{"compound": "Pb5Se5O", "space_group": "C2/m", "method": "r²SCAN", "mean density of states in a window of roughly ±0.4 eV centred on EF [states/eV per atom]": 0.437}
{"compound": "Ga4N2PAs", "space_group": "P3m1", "method": "PBEsol", "computed VBM–CBM gap [eV]": 0.00}
{"compound": "HfTi2Ga4", "space_group": "Immm", "system": "external pressure of 16 GPa", "method": "PBEsol", "mean density of states in a window of roughly ±0.2 eV centred on EF [states/eV per atom]": 0.397}
{"compound": "La3Pt2N3P2", "space_group": "I4/mmm", "method": "PBEsol", "remark": "without LO-TO splitting", "maximum zone-center phonon frequency (no LO-TO splitting) [cm-1]": 865}
{"compound": "Ga3AlO6", "space_group": "Cmc21", "method": "r²SCAN", "E_form [eV/atom]": -2.32}
{"compound": "SnMg3O4", "space_group": "R-3m", "method": "HSE06", "computed Eg (direct) [eV]": 1.491}
{"compound": "RbKCl2F12", "space_group": "R-3", "system": "biaxial ε∥ = -1%, (11-20) plane", "method": "r²SCAN", "cell volume per atom [Å3/atom]": 14.2}
{"compound": "PtNi2Ge4", "space_group": "R-3m", "method": "HISS", "cell volume per atom [Å3/atom]": 14.9}
{"compound": "Ti2VReS8", "space_group": "Imm2", "method": "HSE06+D3(BJ)", "E_form [eV/atom]": -1.19}
{"compound": "Zn2Cd2SeTe3", "space_group": "Amm2", "method": "BLYP", "electron band mass [mₑ]": 0.06}
{"compound": "HfSnPt2S8", "space_group": "P2/m", "system": "at the lattice parameters of HfSnPt2Se8", "method": "rSCAN", "computed VBM–CBM gap [eV]": 1.02}
{"compound": "Ti2Ta2Se7Te", "space_group": "Pm", "method": "LDA", "mean density of states in a window of roughly ±0.4 eV centred on EF [states/eV per atom]": 0.476}
{"compound": "Ta3V3N10", "space_group": "Amm2", "system": "-0.5% biaxial strain in the (001) plane", "method": "HSE06", "computed Eg (direct) [eV]": 1.320}
{"compound": "HfCoSi", "space_group": "Pnma", "system": "biaxial ε∥ = -2.4%, (001) plane", "method": "PBEsol", "mean density of states in a window of roughly ±0.4 eV centred on EF [states/eV per atom]": 0.687, "E_strain [meV/atom]": 16.46, "mean in-plane stress σ∥ (positive = tensile) [GPa]": -7.982}
{"compound": "rock-salt yttrium monoselenide", "space_group": "Fm-3m", "measured": "volume = 23.76 Å³/atom (diffraction)", "method": "HSE06", "cell volume per atom [Å3/atom]": 23.6}
{"compound": "V2SSe3", "space_group": "Pmm2", "method": "r²SCAN+rVV10", "E_form [eV/atom]": -0.91}
{"compound": "MoWAl6", "space_group": "C2/m", "method": "PBEsol", "ρ [g cm⁻³]": 6.137, "mean nearest-neighbour distance [Å]": 2.693, "a [Å]": 9.036, "unit-cell parameter b [Å]": 3.956, "c [Å]": 7.311, "conventional unit cell angle β [deg]": 113.9}
{"compound": "CdZnGeSe4", "space_group": "I-4", "method": "PBEsol+D3", "remark": "doubtful", "hole eff. mass (directional harmonic avg.) [mₑ]": 0.285}
{"compound": "VTe2 (vanadium ditelluride)", "space_group": "R3m", "system": "external pressure of 1 GPa", "method": "optPBE-vdW", "mean density of states in a window of roughly ±0.2 eV centred on EF [states/eV per atom]": 0.411, "Fermi-surface average of vF [10⁵ m/s]": 2.116, "spin polarisation in the vicinity of the Fermi level [%]": -52.52, "maximum site-projected spin moment [μ_B]": 0.949}
{"compound": "In5AlP4Sb2", "space_group": "Pm", "method": "r²SCAN", "cell volume per atom [Å3/atom]": 27.8}
{"compound": "Cd3Be5Se4Te4", "space_group": "R3m", "method": "PBEsol", "cell volume per atom [Å3/atom]": 23.6}
{"compound": "Ni5B2", "space_group": "Cmmm", "method": "PBEsol", "cell volume per atom [Å3/atom]": 9.0}
{"compound": "CoPd4In5", "space_group": "P4/mmm", "method": "PBEsol", "mean density of states in a window of roughly ±0.2 eV centred on EF [states/eV per atom]": 0.400, "spin polarisation in the vicinity of the Fermi level [%]": -4.25, "maximum site-projected spin moment [μ_B]": 0.651, "magnetocrystalline anisotropy energy (positive for an easy axis) [meV/atom]": 0.005, "magnetocrystalline anisotropy energy per unit volume (positive values favor an easy axis) [MJ/m³]": 0.051, "orbital contribution to the magnetic moment of the most magnetic element [μ_B]": 0.054}
{"compound": "Rb2MoOCl5", "space_group": "I4mm", "system": "biaxial ε∥ = +2%, (110) plane", "method": "r²SCAN", "cell volume per atom [Å3/atom]": 27.9}
{"compound": "In8AlGaP6Sb4", "space_group": "C2", "system": "+4.5% [100]/[010] shear strain", "method": "PET-OMAD-S+D3(BJ) (machine-learned potential)", "E_strain [meV/atom]": 5.443, "shearing stress [GPa]": 1.409}
{"compound": "C14H10Br2", "space_group": "P21/c", "method": "r²SCAN", "electron band mass [mₑ]": 2.73}
{"compound": "Co3Pt5", "space_group": "Pmm2", "method": "PBEsol", "mean density of states in a window of roughly ±0.2 eV centred on EF [states/eV per atom]": 1.110, "spin polarisation in the vicinity of the Fermi level [%]": -40.05, "maximum site-projected spin moment [μ_B]": 1.958}
{"compound": "La2SiO5 (lanthanum oxyorthosilicate)", "space_group": "C2/c", "system": "biaxial ε∥ = +1.5%, (001) plane", "method": "AM05", "computed Eg (direct) [eV]": 4.160}
{"compound": "Nb4Ga3", "space_group": "P6/mmm", "system": "[1-100] axis strained uniaxially by +1%", "method": "r²SCAN", "mean density of states in a window of roughly ±0.2 eV centred on EF [states/eV per atom]": 0.758, "E_strain [meV/atom]": 0.926, "uniaxial stress (tension positive) [GPa]": 1.783}
{"compound": "ZnP2 (zinc diphosphide)", "space_group": "Pna21", "system": "external pressure of 20 GPa", "measured": "ZnP2 (P43212) at ambient pressure: volume = 19.82 Å³/atom (diffraction)", "method": "PET-MAD-S 1.6 (machine-learned potential)", "cell volume per atom [Å3/atom]": 16.4}
{"compound": "Cs4CdSc2Cl12", "space_group": "R-3m", "method": "PET-OMAD-S (machine-learned potential)", "isotropic shear modulus μ (Hill approximation) [GPa]": 9.59, "E_VRH [GPa]": 24.35, "C11 [GPa]": 35.25, "C12 [GPa]": 12.21, "C13 [GPa]": 9.59, "C33 [GPa]": 27.09}
{"compound": "Co2Pd2Si", "space_group": "Cmmm", "method": "PBEsol", "net spin moment [μB/atom]": 0.53}